Calculated properties

## InNaO2 (R-3m)
GGA-PBE results
unit cell dimension a: 3.283 Å
c-axis length: 16.608 Å
observed: a = 3.235 Å (rhombohedral delafossite, hexagonal setting)

## Ba3Er2P4S16 (Pbcn)
revPBE results
unit cell dimension a: 19.794 Å
unit-cell edge length b: 10.586 Å
c-axis length: 12.931 Å
observed: a = 19.078, b = 10.241, c = 12.568 Å (293 K, diffraction, on the paper's own axes)

## Ba5Nb4O15 (P-3m1)
BEEF-vdW results
unit cell dimension a: 5.869 Å
c-axis length: 11.953 Å
observed: a = 5.79, c = 11.794 Å (powder XRD)

## Fe4LaSb12 (Im-3)
GGA-PBE results
unit cell dimension a: 9.189 Å
observed: a = 9.139 Å (filled skutterudite)

## 1T-HfTe2 (P-3m1)
r²SCAN results
unit cell dimension a: 4.010 Å
c-axis length: 7.006 Å
observed: a = 3.951, c = 6.659 Å (CdI2 type)

## AgPdI3O9 (P-1)
PBE+D3 results
unit cell dimension a: 6.953 Å
unit-cell edge length b: 8.302 Å
c-axis length: 8.793 Å
α: 63.23 degrees
crystallographic angle β: 74.21 degrees
unit-cell parameter γ: 81.67 degrees

## Ti3GeC2 (P63/mmc)
r2SCAN+D3 results
unit cell dimension a: 3.075 Å
c-axis length: 17.709 Å
observed: a = 3.084, c = 17.8 Å (powder, energy-dispersive XRD)

## Li2B4O7 (I4_1cd)
GGA-PBEsol results
unit cell dimension a: 9.476 Å
c-axis length: 10.542 Å
observed: a = 9.47 Å

## Th3Si2 (P4/mbm)
BLYP results
unit cell dimension a: 7.980 Å
c-axis length: 4.254 Å
observed: a = 7.835, c = 4.154 Å (diffraction)

## filled skutterudite CeFe4P12 (Im-3)
B3LYP results
unit cell dimension a: 7.875 Å
observed: a = 7.792 Å (filled skutterudite, X-ray diffraction)

## Al2Os (I4/mmm)
HSE06+D3 results
unit cell dimension a: 3.112 Å
c-axis length: 8.196 Å
observed: a = 3.162, c = 8.302 Å (MoSi2 type)

## IrNa2O3 (C2/m)
RPBE results
unit cell dimension a: 5.590 Å
unit-cell edge length b: 9.670 Å
c-axis length: 5.737 Å
crystallographic angle β: 109.46 degrees
observed: a = 5.427, b = 9.395, c = 5.614 Å (monoclinic honeycomb, single crystal, x-ray diffraction, on the paper's own axes)

## szomolnokite (FeSO4·H2O) (C2/c)
GGA-PBEsol results
unit cell dimension a: 6.823 Å
unit-cell edge length b: 7.774 Å
c-axis length: 7.573 Å
crystallographic angle β: 115.52 degrees
observed: a = 7.086, b = 7.55 Å (295 K, synchrotron powder X-ray diffraction, on the paper's own axes)

## zircon-type YAsO4 (I41/amd)
HSE results
unit cell dimension a: 7.068 Å
c-axis length: 6.287 Å
observed: a = 7.039, c = 6.272 Å (chernovite, single crystal)

## SbAs (R3m)
HSE06+D3 results
unit cell dimension a: 3.998 Å
c-axis length: 10.441 Å
observed: a = 4.066, c = 10.889 Å (single crystal, 295 K, single-crystal X-ray diffraction)

## GaZrPd2 (Fm-3m)
GGA-PBEsol results
unit cell dimension a: 6.369 Å
observed: a = 6.375 Å (polycrystal, powder XRD)